Mg-Hf-Ni-Bi compound MgHfNi2Bi2 [I-42d, No. 122] | DFT (PBEsol) | bulk modulus 98 GPa
Ru-Cu-Zn compound Ru2CuZn9 [P4/mmm, No. 123] | r2SCAN meta-GGA | lattice constant a 3.738 Å | lattice constant c 11.46 Å
Y3CoAl3Si2 (yttrium cobalt aluminum silicide) [P31m, No. 157], neutral Si-site vacancy, 27-atom cell, chemical potentials of the pure elements | MACE-MPA-0 (machine-learned potential) | formation energy 2.2 eV
Ba4SbTe2Cl [I4/mmm] | HSE06 hybrid DFT | calculated widest gap near the Fermi level 1.244 eV | calculated gap between filled and empty levels 1.244 eV
In2S3 [R-3c], Cu substituting for In, 1 in 12 | r2SCAN+rVV10 | net spin moment of the cell 2 μB | largest spin moment on one atom 0.578 μB
La-Y-Pd-Cu compound LaYPdCu [F-43m, No. 216], (1 1 0) surface plane, 5.0 Å slab | r2SCAN meta-GGA | surface energy 0.8 J/m2
Y2RhNi3Ga4 [C222], Co substituting for Ni (4-fold site), 1 in 9 | HSE12s | density of states within about 0.4 eV of the Fermi level 0.435 states/eV per atom
La-In compound La3In5 [Cmcm, No. 63], Ga atom occupying an In lattice site (site 2 of 3), doped with 5% gallium | mBEEF | density of states within about 0.4 eV of the Fermi level 0.718 states/eV per atom
Fe-Ni compound Fe2Ni5 [C2/c, No. 15], (1 1 0) surface plane, 8.0 Å slab | DFT (PBEsol) | work function 4.7 eV
CsK3Li2Sb2 (cesium potassium lithium antimonide) [Pm, No. 6] | PET-MAD-S 1.6 (machine-learned potential) | bulk modulus 14 GPa
W-Mo compound W5Mo4 [C2/m, No. 12] | r2SCAN meta-GGA | density of states within about 0.2 eV of the Fermi level 0.457 states/eV per atom
Ce-Pd-Pb compound Ce2Pd2Pb [P4/mbm, No. 127] | r2SCAN meta-GGA | volume 23 Å³/atom [expt.: volume = 24.20 Å³/atom (diffraction)]
Pt-Au-Cu compound Pt9AuCu2 [P4/mmm, No. 123], neutral Pt-site vacancy (site 4 of 4), 48-atom cell, chemical potentials of the pure elements | HSE06 hybrid DFT (remark: doubtful: it includes the strain energy of another functional's geometry) | formation energy 1.3 eV
Mn6FeGaN2 [Fm-3m], P substituting for N, 1 in 8 | MACE-MPA-0 (machine-learned potential) | substitution energy 1.9 eV
Mo2SSe3 [P3m1, No. 156], neutral Se on the S site, 24 atoms/cell | PBE0@PBE | calculated widest gap near the Fermi level 1.939 eV | calculated gap between filled and empty levels 1.939 eV
Pb3SSeTe (1 0 0) surface [C2/m, No. 12], 13.0 Å slab | optB86b-vdW | calculated smallest direct gap 0.781 eV
Ge7Si3 [I-4m2, No. 119], In atom occupying a Ge lattice site (site 3 of 4), 1/21 substitution | r2SCAN meta-GGA | substitution energy 0.8 eV
Rb5AgAs2 [R-3m], (11-20) surface, 8.9 Å film | DFT (PBEsol) (remark: doubtful) | work function 2.5 eV
Ni-Ga compound Ni5Ga6 [Immm, No. 71], (0 0 1) surface plane, 5.9 Å slab | r2SCAN meta-GGA | density of states within about 0.2 eV of the Fermi level 0.548 states/eV per atom
CsVSe3 (cesium vanadium selenide) [C2221, No. 20], (1 1 0) surface plane, 19.4 Å slab | HISS (remark: doubtful: it includes the strain energy of another functional's geometry) | surface energy 0.1 J/m2
W6Mo3Cr3C7N5 [P1, No. 1] | DFT (PBEsol) | volume 10 Å³/atom
Hf-Co-Pt compound HfCoPt2 [I4/mmm, No. 139], (1 0 0) surface plane, 5.8 Å slab | DFT (PBEsol) | magnetic moment 0.3 μB/atom
Y2Se2Te (0 1 0) surface [Immm, No. 71], 8.4 Å slab | PET-OMat-S (machine-learned potential) | surface energy 0.3 J/m2
Ba-In-Bi compound Ba2In3Bi2 [C2/m, No. 12], (1 0 0) surface plane, 17.3 Å slab | DFT (PBEsol) | surface energy 0.4 J/m2